Calculated properties

| Formula | Space group | Case | Theory | Remark | Result | measured |
|---|---|---|---|---|---|---|
| orthorhombic SnSi3 | Imm2 | under uniaxial strain of -1.6% in the [001] direction | HSE06 hybrid DFT | - | computed minimum direct band gap 0.784 eV; strain energy Es 2.617 meV/atom; uniaxial stress (+ tensile, − compressive) -2.238 GPa | - |
| cubic TiNbAl4 | F-43m | - | DFT (PBEsol) | without LO-TO splitting | maximum zone-center phonon frequency (no LO-TO splitting) 567 cm-1 | - |
| rhombohedral CdHgZn2S4 | R3m | under uniaxial strain of -1.5% in the [11-20] direction | MACE-MPA-0 (machine-learned potential) | - | wavenumber of the lowest-lying optical phonon at the Brillouin zone centre (negative if imaginary) 26.94 cm-1 | - |
| triclinic Ge2SSe3 | P-1 | lattice fixed to that of Hf2SSe3 | rVV10 | - | wavenumber of the lowest-lying optical phonon at the Brillouin zone centre (negative if imaginary) 50.23 cm-1 | - |
| HfZr2 | P6/mmm | -1% biaxial strain in the (0001) plane | rev-vdW-DF2 | - | density of states within about 0.2 eV of the Fermi energy 0.738 states/eV per atom; average Fermi velocity 4.029 10⁵ m/s; strain energy Es 3.296 meV/atom; mean biaxial stress (tension positive) -2.476 GPa | - |
| monoclinic Al2Ga2SnAs2Se | C2 | - | PET-MAD-S 1.6 (machine-learned potential) | - | transverse acoustic velocity vT in polycrystalline form 2.701 km s⁻¹; Debye temperature derived from elastic moduli 306.2 K | - |
| orthorhombic YTaN2O | Ima2 | - | r2SCAN-L | - | computed minimum direct band gap 1.605 eV | YTaN2O (alloy, Pnma): band gap 2.1 eV (diffuse reflectance) |
| monoclinic Y2C3N6 | C2/m | -4.5% (001) biaxial strain | DFT-LDA | - | computed electronic band gap 2.1 eV | - |
| trigonal RbLiSnCl6 | P312 | +1.6% biaxial strain parallel to (0001), zero out-of-plane strain | r2SCAN meta-GGA | - | computed minimum direct band gap 3.586 eV | - |
| orthorhombic LaGaSe2 | Pmc21 | - | HSE06 hybrid DFT | - | a-axis length 4.249 Å; unit-cell parameter b 5.853 Å; unit-cell parameter c 7.984 Å; theoretical density 6.132 g/cm3; average nearest-neighbor distance 2.681 Å; mean shortest distance from Se to any other atom 2.579 Å | - |
| monoclinic CsKLi2O2 | Cm | - | HSE06 hybrid DFT | - | mean Li-site bond distance (CN = 3) 1.905 Å | - |
| Ni3S2 | R32 | - | DFT-LDA | - | E_f -0.6 eV/atom | formation enthalpy -0.4484 eV/atom (heazlewoodite, 298.15 K) |
| Ti2NbZn | Fm-3m | - | DFT (PBEsol) | - | E_f -0.1 eV/atom | - |
| TiGeO4 | I-4m2 | - | r2SCAN meta-GGA | - | computed electronic band gap 2.8 eV | - |
| monoclinic GeSe2O6 | P21/c | - | DFT (PBEsol) | - | E_f -1.1 eV/atom | - |
| Ga4Se3S5 | P1 | -2.4% biaxial strain in the (001) plane | DFT (PBEsol) | doubtful | average ε∞ 8.765; isotropically averaged refractive index n(λ → ∞) 2.961 | - |
| tetragonal FrCdICl2 | P4/mmm | - | LAK | - | electron effective mass 0.23 m₀ | - |
| tetragonal CsRb3S2 | P-4m2 | - | DFT (PBEsol) | - | mean atomic volume 39 Å3/atom | - |
| Ga5As4Sb | I-4m2 | - | optB88-vdW | - | E_f -0.3 eV/atom | - |
| hexagonal ScMoSnN | P-6m2 | - | DFT (PBEsol) | - | resistivity ρ at 300 K 28 uOhm cm | - |
| Hf3TaN4 | P-6m2 | - | HSE06 hybrid DFT | - | computed electronic band gap 0.0 eV | - |
| orthorhombic MgCdZn2Te4 | Amm2 | - | HSE06 hybrid DFT | - | computed minimum direct band gap 2.095 eV | - |
| tetragonal IrRh2Pt | I4/mmm | - | AM05 | - | density of states within about 0.2 eV of the Fermi energy 1.152 states/eV per atom; average Fermi velocity 4.575 10⁵ m/s | - |
| rhombohedral V6C3N | R3 | - | MACE-MPA-0 (machine-learned potential) | - | polycrystalline shear modulus in the Voigt-Reuss-Hill approximation 117.5 GPa; E_Hill 310.9 GPa; elastic stiffness c11 445.5 GPa; elastic stiffness c12 213.5 GPa; elastic stiffness c13 227.2 GPa; elastic stiffness c33 400.2 GPa | - |
| monoclinic Sr2Hf3O8 | C2/m | - | r2SCAN meta-GGA | - | E_f -3.6 eV/atom | - |
| tetragonal Nb2RuNi | P4/mmm | - | PBEsol+DMFT | - | computed electronic band gap 0.0 eV | - |
| pyrite-type SiO2 | Pa-3 | at 6 GPa | DFT (PBEsol) | - | wavenumber of the lowest-lying optical phonon at the Brillouin zone centre (negative if imaginary) 325.0 cm-1; average ε∞ 4.018; isotropically averaged refractive index n(λ → ∞) 2.004; Δn (ne − no) 0.000 | SiO2 (phase not stated) at ambient pressure: electronic permittivity 2.3 (from n squared), size of the birefringence 0.009; SiO2 (quartz, P3121) at ambient pressure: refractive index 1.55 (average index) |
| tetragonal CaRu2Sb2 | I4/mmm | lattice fixed to that of LaRu2Sb2 | HSEsol | - | density of states within about 0.2 eV of the Fermi energy 0.249 states/eV per atom | - |
| rhombohedral In2Ga2TiN5 | R3m | lattice fixed to that of In2Ga2AlN5 | TASK | - | computed electronic band gap 0.0 eV | - |
| monoclinic Hg3SbAs2P3 | Cm | - | HSE06+D3(BJ) | doubtful: it includes the strain energy of another functional's geometry | mixing enthalpy with respect to R3m HgAsP and R3m HgSbP 2.172 meV/atom | - |
| orthorhombic Mg3ZnO4 | Pmmm | at 16 GPa | r2SCAN meta-GGA | - | mean atomic volume 9 Å3/atom | - |
| tetragonal PtAu2Zn | P4mm | - | DFT (PBEsol) | - | product of resistivity and electron mean free path, averaged over directions 10.08 10⁻¹⁶ Ω m²; product of resistivity and electron mean free path in the ab plane 10.30 10⁻¹⁶ Ω m²; ρλ along the c-axis 9.664 10⁻¹⁶ Ω m²; isotropic Poisson ratio (VRH) 0.398; isotropic aggregate VP 3.664 km s⁻¹; transverse acoustic velocity vT in polycrystalline form 1.508 km s⁻¹ | - |